{"formula": "zinc blende ZnTe", "xc": "DFT (LDA)", "average volume per atom [Å³ per atom]": 27, "lab value": "volume = 28.22 Å³/atom (diffraction)"}
{"formula": "ScGaB2N4", "sg": "P-42m", "case": "+1.6% [110] uniaxial strain", "xc": "DFT-PBEsol", "average volume per atom [Å³ per atom]": 9}
{"formula": "Nb2C", "sg": "P-3m1", "xc": "DFT-PBE", "average volume per atom [Å³ per atom]": 14}
{"formula": "La2YLuO6", "sg": "P3m1", "xc": "MACE-MPA-0 (machine-learned potential)", "average volume per atom [Å³ per atom]": 15}
{"formula": "MgPbZn4S6", "sg": "R3m", "xc": "PET-OMat-S (machine-learned potential)", "average volume per atom [Å³ per atom]": 23}
{"formula": "Pb2SbVO6", "sg": "Amm2", "case": "+1% uniaxial strain along [010]", "xc": "MACE-MPA-0 (machine-learned potential)", "average volume per atom [Å³ per atom]": 14}
{"formula": "Sc4Te3", "sg": "R-3m", "xc": "PBE+D3(BJ)", "average volume per atom [Å³ per atom]": 25}
{"formula": "AuBr", "sg": "I41/amd", "case": "at 2 GPa", "xc": "DFT-PBE", "average volume per atom [Å³ per atom]": 28, "lab value": "AuBr (I41/amd) at ambient pressure: volume = 27.85 Å³/atom (diffraction)"}
{"formula": "CoPtAgAl", "sg": "F-43m", "xc": "DFT-r2SCAN", "remark": "doubtful", "average volume per atom [Å³ per atom]": 15}
{"formula": "HfVO4", "sg": "P21", "case": "opposite spins on successive (010) layers", "xc": "DFT-PBEsol", "average volume per atom [Å³ per atom]": 10}
{"formula": "Si2CGe", "sg": "P3m1", "case": "biaxial ε∥ = +1%, (10-10) plane", "xc": "GFN1-xTB (tight binding)", "average volume per atom [Å³ per atom]": 17}
{"formula": "TaLiS2", "sg": "P63/mmc", "xc": "DFT-PBE", "average volume per atom [Å³ per atom]": 19}
{"formula": "RuNiSi4", "sg": "P4/mmm", "xc": "DFT-r2SCAN", "average volume per atom [Å³ per atom]": 14}
{"formula": "AuCu2Sn", "sg": "P-6m2", "xc": "DFT-PBEsol", "average volume per atom [Å³ per atom]": 17}
{"formula": "RbLuO2", "sg": "R-3m", "xc": "PET-MAD-S 1.6+D3(BJ) (machine-learned potential)", "average volume per atom [Å³ per atom]": 16, "lab value": "volume = 15.98 Å³/atom (diffraction)"}
{"formula": "Au4MnO4", "sg": "I-42m", "case": "-0.75% uniaxial strain along [001]", "xc": "DFT-PBE", "average volume per atom [Å³ per atom]": 16}